DFT results

| crystal | space group | case | measured | theory | remark | result |
|---|---|---|---|---|---|---|
| Heusler LiAg2Sn | Fm-3m | (110) surface plane, t_film = 4.6 Å | - | PBEsol | - | surface energy σ 0.72 J/m2 |
| MgNiTe4 | P21/c | - | - | PBEsol | - | E_f -0.33 eV per atom |
| Si3C | P-4m2 | phosphorus on the silicon site (next to 4 Si), 16.7% P doping, +1.2% biaxial strain in the (001) plane | - | PBEsol | - | length of lattice vector a 3.454 Å; c lattice constant 4.850 Å; mean dopant-site bond length (CN = 4) 2.264 Å; ΔV_atom/V_atom -2.420 % |
| LiMg2Pt | R-3m | gold on the lithium site, biaxial ε_∥ = +2% on (111), doping level 1/8 | - | PBEsol | doubtful: it includes the strain energy of another functional's geometry | substitution energy E_sub -0.41 eV |
| Sc2S2Se | I-4m2 | (100) surface, 7.6 Å film | - | LDA | - | avg. NN distance r_NN 2.455 Å; z_max − z_min of the slab's atomic positions 6.181 Å; minimum interatomic distance 2.312 Å |
| cubic zirconium nitride | - | (110) surface plane, t_film = 16.3 Å | bulk ZrN (Fm-3m): band gap 0 eV (a metal, no gap) | PBE | - | calculated E_g 0.00 eV |
| Ni2Al5 | C2/m | neutral aluminum vacancy (next to 10 Al and 2 Ni), in the nickel-rich limit, using a cell of 28 atoms | - | optB88-vdW | doubtful: it includes the strain energy of another functional's geometry | formation energy 0.11 eV |
| silicon carbide (SiC) | I-4m2 | bismuth on the silicon site, biaxial ε_∥ = +0.5% on (001), doping level 1/16 | - | PBE | doubtful | substitution energy E_sub 5.86 eV |
| CoAg | R-3m | (10-10) surface, 4.7 Å film | - | PET-OMat-S (machine-learned potential) | - | surface energy σ 1.03 J/m2 |
| lithium gallate (LiGaO2) | P41212 | (001) surface plane, t_film = 6.4 Å | - | HSE06@PBE | - | electron affinity (EA) 3.35 eV |
| barium monosilicide (BaSi) | - | thin (001)-oriented layer, ~10 Å thick | - | PBE | - | average DOS within approximately ±0.2 eV of the Fermi level 0.738 states/eV per atom |
| WGeSi | I4mm | neutral tungsten vacancy, 27-atom simulation cell, -1% equibiaxial strain parallel to (001) | - | PBE | - | mean radial displacement of the defect's first coordination shell (positive outward) -0.030 Å; maximum host-atom displacement 0.104 Å |
| L10 titanium aluminide | - | (101) surface plane, t_film = 11.5 Å | - | LDA | - | E_vac − E_F 4.49 eV |
| Fe6Co5Ni | Cmmm | (010) surface, 17.8 Å film | - | PBEsol | - | surface energy σ 2.63 J/m2 |
| Pd2As | P-62m | - | - | PBEsol | - | E_f -0.38 eV per atom |
| Li21Al2Ga12 | R-3 | distant pair | - | PBE | doubtful: it includes the strain energy of another functional's geometry | pair interaction energy (negative = attractive) 0.004 eV |
| Pt2PbO4 | P-1 | silver on the platinum site (site 3 of 4), site fraction 1/8 | - | PBEsol | - | average DOS within approximately ±0.4 eV of the Fermi level 0.340 states/eV per atom |
| tantalum diarsenide (TaAs2) | C2/m | - | - | PET-OMat-S (machine-learned potential) | - | atomic volume 18.4 Å^3/atom |
| Ta4C3 | R3m | - | - | PBEsol | - | average DOS within approximately ±0.4 eV of the Fermi level 0.305 states/eV per atom |
| InAlPAs | P3m1 | (11-20) surface plane, t_film = 4.1 Å | - | HSE06@PBE | - | valence band maximum below the vacuum level 6.01 eV |
| SrCuP | P63/mmc | neutral phosphorus vacancy, supercell of 24 atoms | - | PBEsol | - | average DOS within approximately ±0.4 eV of the Fermi level 0.261 states/eV per atom |
| InAlN2 | Pmn21 | - | - | PBEsol | - | density ρ 5.536 g/cm^3; avg. NN distance r_NN 1.948 Å; length of lattice vector a 3.296 Å; lattice parameter b 5.844 Å; c lattice constant 5.289 Å; average distance from In to its 4 nearest neighbors 2.138 Å |
| D022 ZrAl3 | I4/mmm | (100) surface, 5.9 Å film | - | PET-OMAD-S (machine-learned potential) | - | surface energy σ 1.79 J/m2 |
| Na3PS4 | - | (001) film, about 14 Å thick (on the ordered crystal's own axes), with Se for the outermost S | - | PBE | - | valence band maximum below the vacuum level 5.78 eV |
| beta-silicon nitride | - | (0001) surface plane, t_film = 4.4 Å | - | PBE+D3(BJ) | - | valence band maximum below the vacuum level 6.02 eV |
| In3AsSb2 | Cm | tellurium on the arsenic site, site fraction 1/5 | - | PBE | doubtful | substitution energy E_sub -0.15 eV |
| Cs2PdI6 | I4/mmm | (100) surface, 4.4 Å film | - | PBEsol | - | valence band maximum below the vacuum level 5.66 eV |
| 3R-MoSSe | R3m | nanosheet, 3-layer | - | PBE+rVV10L | doubtful | valence band maximum below the vacuum level 5.91 eV |
| In3GaN2As2 | Cmm2 | - | - | RPBE | - | average DOS within approximately ±0.4 eV of the Fermi level 0.165 states/eV per atom |
| SnGe | F-43m | - | - | PET-OMAD-S (machine-learned potential) | - | bulk modulus B_0 49 GPa |
| 3C-gallium phosphide | - | (110) surface plane, t_film = 3.8 Å | surface energy 1.9 J/m² (zinc-blende, (110) face) | LDA | doubtful: it includes the strain energy of another functional's geometry | surface energy σ 0.81 J/m2 |
| In2GaAs3 | P3m1 | (11-20) surface plane, t_film = 4.2 Å | - | PBE+D3(BJ) | - | valence band maximum below the vacuum level 5.01 eV |